Within DFT-LDA, Ni3CuAl2 in P3m1 is found to have a volume of 11.4 Å³/atom. Within HSE06 hybrid DFT, Ta2MoSe4Te2 in P3m1 ((0001) biaxial strain, ε = +4.5%) is found to have a density of states N(E) averaged over approximately E_F ± 0.2 eV of 0.586 states/eV per atom. Within DFT (PBEsol), PdSn3 in Pmmn (-1% biaxial strain in the (001) plane) is found to have a volume of 22.7 Å³/atom. In the lab, unstrained PdSn3 (Cmce) shows a volume of 22.45 Å³/atom (diffraction). Ti3VCrN5 in R3m ((0001) plane strained biaxially by +2%, remaining dimensions unchanged) was studied in r2SCAN meta-GGA, where its net spin moment equals 0.38 μB per atom. titanium diselenide in P63mc was studied in r2SCAN+rVV10, where its computed band gap E_g equals 0.00 eV. When TiSe2 (1T, normal state (1x1x1), P-3m1) is measured, the band gap is 0.07 eV (300 K, earlier equilibrium experiments). TaTiCo6 in I4mm was studied in vdW-DF, where its density of states N(E) averaged over approximately E_F ± 0.2 eV equals 1.113 states/eV per atom, its spin polarisation of the electronic states near the Fermi level equals -51.29 % and its max. atomic spin moment m_s equals 1.237 Bohr magnetons. Ir4Rh5Ni in P4/mmm (-1.5% uniaxial strain parallel to [001]) was studied in DFT (PBEsol), where its density of states N(E) averaged over approximately E_F ± 0.2 eV equals 1.222 states/eV per atom, its strain energy per atom equals 3.238 meV atom⁻¹ and its uniaxial stress (tension positive) equals -5.086 GPa. Within r2SCAN meta-GGA, Ni2In-type barium fluoride (under 12 GPa pressure) is found to have a relative volume variation of -12.59 %. Cr2PdTe6 in P-31m (-0.5% uniaxial strain along [11-20]) was studied in HSE06 hybrid DFT, where its max. atomic spin moment m_s equals 3.157 Bohr magnetons. SrLi2Ag in Cmcm was studied in r2SCAN meta-GGA, where its incompressibility equals 21 GPa. WTa3Se8 in P-6m2 was studied in r2SCAN+D3(BJ), where its E_form equals -0.83 eV per atom. Within DFT (PBEsol), MnAc2O4 in I4/mmm is found to have an elastic constant C13 of 105.5 GPa, an elastic constant C33 of 230.0 GPa, an elastic constant C44 of 56.80 GPa, a max. atomic spin moment m_s of 3.256 Bohr magnetons, a Poisson's ratio (Voigt–Reuss–Hill average) of 0.298 and a v_L (polycrystal) of 4.807 km/s.